Simulation summary

HoFeO3 [Pnma]
functional: B3LYP
cell volume per atom: 11 Å3/atom
experiment: volume = 11.22 Å³/atom (diffraction)

magnesite (MgCO3) [R-3c, No. 167]
functional: HSEsol
bulk modulus K: 120 GPa
experiment: bulk modulus = 112 GPa (calcite type, acoustic measurement)

heazlewoodite (Ni3S2)
functional: PBE0
ΔHf: -0.4 eV per atom
experiment: formation enthalpy = -216 kJ/mol (give or take 0.017, at 298 K, by oxide-melt solution calorimetry)

PbFeO(BO3) [Pnma, No. 62]
functional: GGA-PBEsol
remark: in its own antiferromagnetic order
magnetic moment per atom: 0.0 μB per atom